First-principles data

| Crystal | Space group | Case | Method | Remark | Result | lab value |
|---|---|---|---|---|---|---|
| Fe2ScO | I41/amd | lattice fixed to that of Fe2InO | PBEsol+DMFT | - | largest long-lived d-shell local moment in the paramagnetic state 1.403 μ_B; maximum instantaneous local moment of a d shell 2.119 μ_B; effective mass enhancement 2.974 | - |
| Mg2SnCdSe4 | C2/m | - | B3LYP | - | computed minimum direct energy gap 2.540 eV | - |
| α-AgGaO2 | R-3m | - | WC | - | computed minimum direct energy gap 1.755 eV | AgGaO2 (β, cristobalite structure, Pna21): band gap 2.18 eV |
| Ag2HfWO6 | Fm-3m | - | HSE06 hybrid DFT | - | computed minimum direct energy gap 3.087 eV; hole effective mass (harmonic mean over directions) 1.583 m0 | - |
| Mn5Ga2Al | I4/mmm | - | r2SCAN meta-GGA | not the ground state; doubtful: it relaxed to a cell whose proportions differ from the given one's by over 8% | ΔH_f -0.2 eV atom⁻¹ | - |
| Nb2WMo4 | Fmm2 | - | r2SCAN meta-GGA | - | a 3.190 Å; lattice parameter b 4.523 Å; c lattice constant 31.60 Å; mass density 10.98 g/cm³; ⟨d_NN⟩ 2.738 Å; shortest center-to-vertex distance in the W coordination polyhedron 2.721 Å | - |
| Na9NTe3 | Pm-3m | - | DFT (PBEsol) | - | bulk modulus 25 GPa | - |
| CoNiAg2 | P-6m2 | - | EAM (force field) | without LO-TO splitting | highest optical phonon frequency at Γ 234 cm^-1 | - |
| Mg2Cu2Ga3 | C2/m | - | SevenNet-l3i5 (machine-learned potential) | without LO-TO splitting | highest optical phonon frequency at Γ 230 cm^-1 | - |
| PdSe | P63/mmc | - | HSEsol | - | V/N 18 Å3/atom | PdSe (P42/mbc): volume 19.50 Å³/atom (153 K, diffraction) |
| Mo3Si5C8 | P3m1 | - | MACE-MPA-0 (machine-learned potential) | without LO-TO splitting | highest optical phonon frequency at Γ 727 cm^-1 | - |
| La3O | P6322 | - | DFT (PBEsol) | without LO-TO splitting | highest optical phonon frequency at Γ 279 cm^-1 | - |
| Fe3Co | Cmmm | - | PET-OMat-S (machine-learned potential) | - | ΔH_f 0.0 eV atom⁻¹ | - |
| ordered ZnSi0.25Ge0.75O3 | Cm | - | rigid-ion Morse (force field) | - | V/N 13 Å3/atom | - |
| CaVSe3 | Pnma | - | r2SCAN meta-GGA | - | magnetic moment 0.2 μ_B/atom | - |
| Ti4AuAl3 | P4/mmm | - | SCAN+rVV10 | - | DOS near E_F (about ±0.2 eV) 0.824 states/eV per atom | - |
| ordered In0.4Al0.6P0.2As0.8 | Imm2 | (001) biaxial strain, ε = +2% | DFT (PBEsol) | - | V/N 25 Å3/atom | - |
| MgPd4O8 | R-3m | - | v2-sregTM | - | computed bandgap 0.0 eV | - |
| Ag2SiSe3 | Cc | - | PET-OMat-S+D3(BJ) (machine-learned potential) | - | ΔH_f -0.2 eV atom⁻¹ | - |
| MoZrCSi | R3m | at a pressure of 3 GPa | r2SCAN meta-GGA | - | computed bandgap 0.0 eV | - |
| ordered Ba0.5Ca0.5SnO3 | R32 | - | r2SCAN meta-GGA | - | computed minimum direct energy gap 2.448 eV | - |
| HfSnSeTe3 | Pm | - | r2SCAN meta-GGA | doubtful: it includes the strain energy of another functional's geometry | ΔH_f -0.6 eV atom⁻¹ | - |
| Nb2Ni | Fmmm | Fmm2 atomic arrangement | r2SCAN meta-GGA | - | a 3.558 Å; lattice parameter b 4.191 Å; c lattice constant 12.38 Å; mass density 8.796 g/cm³; ⟨d_NN⟩ 2.609 Å | - |
| ZrFeCo4 | F-43m | - | DFT (PBEsol) | - | V/N 12 Å3/atom | - |